Computed values

## Cu<sub>2</sub>LiSi [Fm-3m]
WC results
N(E) within ~0.2 eV of E<sub>F</sub>: 0.223 states/eV per atom
mean magnitude of the group velocity on the Fermi surface: 10.68 10⁵ m/s

## zinc-blende SeZn [F-43m], at a pressure of 1 GPa
DFT (PBEsol) results
conduction-band effective mass: 0.10 m0
observed: SeZn (F-43m) at ambient pressure: electron mass = 0.16 m_e (zone-centre band edge, estimated for 0 K)

## Ga<sub>3</sub>Ge<sub>2</sub>H<sub>3</sub>SiSr<sub>3</sub> [R3]
r2SCAN meta-GGA results
hole conductivity effective mass (directional harmonic mean): 0.426 m0

## C<sub>2</sub>HfZr [I4<sub>1</sub>/amd]
DFT (PBEsol) results
intrinsic resistivity at 300 K: 15.3 uOhm cm

## delafossite AlCuO<sub>2</sub> [R-3m]
r2SCAN meta-GGA results
bulk modulus K: 190 GPa
observed: bulk modulus = 200 GPa (high-pressure X-ray diffraction)

## NbRu<sub>2</sub>Ti [P4/mmm]
DFT (PBEsol) results
direction-averaged resistivity scaling figure of merit (ρ<sub>0λ</sub>): 9.860 10⁻¹⁶ Ω m²
basal-plane ρλ: 9.086 10⁻¹⁶ Ω m²
bulk resistivity × MFP, c direction: 11.88 10⁻¹⁶ Ω m²
Poisson's ratio (Voigt–Reuss–Hill average): 0.334
aggregate compressional wave velocity V<sub>P</sub>: 6.171 km s⁻¹
transverse acoustic velocity v<sub>T</sub> in polycrystalline form: 3.084 km s⁻¹

## rock-salt BaTe, ε<sub>biax</sub> = -2% in the (110) plane
WC results
hole conductivity effective mass (directional harmonic mean): 0.360 m0

## TiWCo6 [P-6m2]
r2SCAN meta-GGA results
N(E) within ~0.2 eV of E<sub>F</sub>: 0.776 states/eV per atom
modulus of rigidity (Hill average): 144.2 GPa
Young's modulus (Voigt–Reuss–Hill average): 368.2 GPa
elastic tensor component C<sub>11</sub>: 476.8 GPa
elastic tensor component C<sub>12</sub>: 190.2 GPa
elastic tensor component C<sub>13</sub>: 150.4 GPa

## zinc-blende GaP [F-43m], at a pressure of 0.5 GPa
RPBE results
conduction-band effective mass: 0.10 m0
observed: GaP (F-43m): electron mass = 0.25 m_e (n-type, cyclotron mass, B along [100], pulsed-field cyclotron resonance)

## BeH<sub>2</sub> [P4<sub>2</sub>/mnm]
DFT-LDA results
elastic tensor component C<sub>33</sub>: 265.8 GPa
elastic tensor component C<sub>44</sub>: 71.66 GPa
Poisson's ratio (Voigt–Reuss–Hill average): 0.189
aggregate compressional wave velocity V<sub>P</sub>: 12.80 km s⁻¹
transverse acoustic velocity v<sub>T</sub> in polycrystalline form: 7.930 km s⁻¹
Debye temperature derived from elastic moduli: 1482 K

## AlInN<sub>2</sub> [P3m1]
DFT (PBE) results
conduction-band effective mass: 0.14 m0

## half-Heusler CoSbTi
DFT-LDA results
atomic volume: 15.9 Å³/atom